Simulation summary

compound; symmetry; system; experiment; method; remark; result
Hf6Zr3N; P63/mcm; -; -; r2SCAN; -; B0 117 GPa
Hf2Te; C2/m; -; -; r2SCAN; -; volume 24.0 Å³ per atom
ZrCo2Si2; I4/mmm; -; -; r2SCAN; -; average formation energy E_f for a vacancy set 2.23 eV
MgHgTe2; I-42d; neutral Hg vacancy, Hg-rich; -; r²SCAN+rVV10; -; formation enthalpy 2.22 eV
phenacite-type Li2MoO4; -; interstitial hydrogen atom (H_i); -; derived from HSE06, and from the study of a defect (r²SCAN, against HSE06's band edges); -; E_form(H⁺) at the H donor level 1.92 eV
Sc3AsTe3; I4132; -; -; r²SCAN+rVV10; -; B0 52 GPa
Tb3Cu2Ge4; C2/m; -; -; RPBE; −1.68 eV and −1.45 eV on other faces; OH adsorption energy (RPBE) -1.07 eV
ZrPd2Cu(112) surface; I4/mmm; -; -; r2SCAN; -; surface formation energy 1.77 J/m2
InTe2Se; P21/c; -; -; r²SCAN+rVV10; -; net spin moment 0.00 μB per atom
Lu8Y7MnO24; C2/m; -; -; r²SCAN0; -; computed energy band gap 4.27 eV
Hf4BN2(023) surface; Cmcm; -; -; r2SCAN; -; work function φ 3.81 eV
ZnSc2S4; Fd-3m; neutral vacancy on the zinc sublattice (VZn), Zn-rich conditions; -; r2SCAN; -; formation enthalpy 3.87 eV
BaWTeO5F2; P21/c; -; -; r²SCAN+rVV10; -; B0 53 GPa
AgCd7Sn8Sb8As8; P1; -; -; r²SCAN+rVV10; -; B0 51 GPa
ZrRuH3; Cmcm; -; -; r²SCAN+rVV10; -; B0 163 GPa
SrNd2BeO5; Pna21; -; -; r2SCAN; -; formation energy per atom -3.37 eV/atom
Ag3InAl2Se6; I-4; -; -; HSE06+D3; -; "computed min. direct gap 1.91 eV; computed band gap including spin-orbit coupling 1.85 eV; crystal density 5.41 g/cc; signed distance to the hull of all other phases (positive above) 1 meV per atom"
Cu8Sn3GeS12; P1; -; -; HSE06; -; computed energy band gap 0.91 eV
Ti4Cu2O; Fd-3m; -; -; r2SCAN; -; formation energy per atom -0.97 eV/atom
Mn2CoGe3; Cmmm; -; -; r2SCAN; -; formation energy per atom -0.08 eV/atom
Hf2IrAl8; P4/mmm; -; -; r2SCAN; -; B0 123 GPa
FeTe; I-4m2; -; FeTe (P63/mmc): volume = 17.67 Å³/atom (diffraction); r²SCAN+rVV10; -; volume 27.6 Å³ per atom
Pd5Cd2Tl; I4/mmm; -; -; r2SCAN; -; net spin moment 0.00 μB per atom
zinc-blende GaBi; F-43m; -; -; r2SCAN; -; volume 32.1 Å³ per atom